First-principles data

Task: estimate the HSE result for AgBPO<sub>2</sub>F<sub>5</sub> (P1, no. 1).
Answer: calculated direct band gap 5.53 eV

Q: What does GGA-PBEsol give for Sm<sub>3</sub>CSb (Pm-3m, no. 221)?
A: The f-electron excitation energy to the unoccupied bands in the Hubbard-I approximation is 5.4 eV.

Q: What does r²SCAN+rVV10 give for PbSnSe2 (Pmc21)?
A: The calculated density is 7.21 g/cm3, the decomposition energy ΔE<sub>d</sub> (compound minus competing phases) is 11 meV per atom and the cohesive energy per atom is 3.56 eV/atom.

Q: What does the Hubbard-I limit (on PBEsol, with multiplets scaled to measurement) give for europium tantalate (I4<sub>1</sub>/a, no. 88)?
A: The CT energy (filled bands → 4f) is 3.46 eV and the lanthanide valence in the Hubbard-I approximation is 3.

Task: estimate the GGA-PBE result for Ba<sub>2</sub>EuI<sub>4</sub>Cl<sub>2</sub> (Cc, no. 9).
Answer: net magnetic moment μ 0.8 Bohr magnetons per atom

Q: What does r²SCAN give for KSc(CO<sub>3</sub>)<sub>2</sub> (R-3m, no. 166)?
A: The calculated density is 2.66 g/cm3 and the cohesive energy per atom is 5.97 eV/atom.

Task: estimate the r²SCAN result for Y2WO6 (Cm).
Answer: net magnetic moment μ 0.0 Bohr magnetons per atom

Task: estimate the r²SCAN result for Ba<sub>4</sub>SnTeS<sub>4</sub> (I4/mmm, no. 139).
Answer: V/N 33 Å³/atom

Q: What does r²SCAN give for KRuO3 (Pm-3m)?
A: The calculated density is 5.35 g/cm3, the decomposition energy ΔE<sub>d</sub> (compound minus competing phases) is 50 meV per atom and the cohesive energy per atom is 4.50 eV/atom.

Task: estimate the r²SCAN+U result for Ni<sub>3</sub>Ti<sub>2</sub>O<sub>8</sub> (C2/m, no. 12).
Answer: V/N 11 Å³/atom

Q: What does r²SCAN give for Na<sub>2</sub>Pt<sub>2</sub>In (P-3m1, no. 164)?
A: The net magnetic moment μ is 0.0 Bohr magnetons per atom.

Q: What does r²SCAN+rVV10 give for mercurous tellurite (Pma2, no. 28)?
A: The calculated density is 8.22 g/cm3, the decomposition energy ΔE<sub>d</sub> (compound minus competing phases) is 45 meV per atom and the cohesive energy per atom is 2.78 eV/atom.
Experimentally, it has a density of 8.108 g/cm³ (magnolite, calculated from X-ray cell).

Task: estimate the HSE result for silver bismuth ditelluride (Fd-3m, no. 227).
Answer: calculated energy band gap 0.4 eV
In the lab, AgBiTe2 (rocksalt (B1), Fm-3m) shows a band gap of 0.3 eV.

Q: What does GGA-PBE give for ZrSnS3 (Pnma)?
A: The V/N is 25 Å³/atom.
When it is measured, the volume is 23.63 Å³/atom (295 K, diffraction).

Q: What does G0W0@r²SCAN, before the exciton give for Na<sub>4</sub>P<sub>2</sub>S<sub>7</sub> (Fmm2, no. 42)?
A: The calculated G₀W₀ quasiparticle gap (excitonic effects neglected) is 4.41 eV.

Task: estimate the r²SCAN+rVV10 result for TlMn<sub>3</sub>GaO<sub>8</sub> (R-3m, no. 166).
Answer: V/N 15 Å³/atom

Q: What does GGA-PBEsol give for BaZnS<sub>2</sub> (Pnma, no. 62)?
A: The net magnetic moment μ is 0.0 Bohr magnetons per atom.

Q: What does r²SCAN give for rhombohedral PtBaH6 (R-3m)?
A: The V/N is 12 Å³/atom.

Task: estimate the r²SCAN+U result for Mn2InO4 (R3m).
Answer: heat of formation -2.0 eV/atom

Q: What does r²SCAN give for Lu<sub>2</sub>NpSc<sub>2</sub>Pt<sub>5</sub> (P2<sub>1</sub>/m, no. 11)?
A: The heat of formation is -1.3 eV/atom.

Task: estimate the HSE result for NaAuBr<sub>4</sub> (P-42c, no. 112).
Answer: net magnetic moment μ 0.0 Bohr magnetons per atom

Task: estimate the r²SCAN+U result for Be<sub>2</sub>AlVO<sub>6</sub> (P-1, no. 2).
Answer: heat of formation -2.8 eV/atom

Q: What does a test of r²SCAN's magnetic order (no splitting calculated) give for RhO3 (R-3c)?
A: The average altermagnetic spin splitting (HSE06) is 0.000 eV.

Task: estimate the r²SCAN result for GdYAl<sub>4</sub> (F-43m, no. 216).
Answer: K<sub>0</sub> 83 GPa